Computed values

| formula | space group | case | functional | remark | cell volume per atom [Å3/atom] | measured |
|---|---|---|---|---|---|---|
| FeCoC | P21212 | 2:2 superlattice | HSE | doubtful: the cell isn't fully relaxed | 9.7 | - |
| Al2SbAs | Cmmm | 1:1 superlattice | HSE | - | 27.3 | - |
| Zr2Ti2IrCu | Pmm2 | 2:2 superlattice | MACE-MPA-0 (machine-learned potential) | - | 17.6 | - |
| Rh2CoPt3 | Cmmm | - | GGA-PBEsol | - | 13.9 | - |
| CaPbTl2Se2Br2 | R3m | 1:1 superlattice | r2SCAN+rVV10 | - | 31.7 | - |
| VCrSnC | P-3m1 | - | r²SCAN | doubtful | 13.6 | - |
| TiTaRe4 | F-43m | - | GGA-PBEsol | - | 16.0 | - |
| anatase-type zirconium dioxide | I41/amd | - | GGA-PBEsol | - | 14.2 | ZrO2 (P21/c): volume 11.88 Å³/atom (diffraction) |
| V2FeRu | Pmma | 2 + 2 superlattice | PET-OMat-S (machine-learned potential) | - | 12.8 | - |
| CoNiCuSn | Amm2 | 1:1 superlattice | GGA-PBEsol | - | 12.7 | - |
| rock salt zinc(II) oxide | Fm-3m | - | HSE | - | 9.8 | ZnO (P63mc): volume 11.80 Å³/atom (diffraction) |
| HfZrNi2Si4 | P4mm | - | GGA-PBEsol | - | 14.7 | - |
| BaSrMgZnN | Pmmm | 1:1 superlattice | r²SCAN | - | 25.8 | - |
| Pd3Al | Pm-3m | - | OFR2 | - | 14.3 | - |
| BaSrCaSnO | Pmm2 | 2 + 2 superlattice | SG4 | - | 26.9 | - |
| HfFeIr2Co2AlGa | Pm | 2:2 superlattice | GGA-PBEsol | - | 13.5 | - |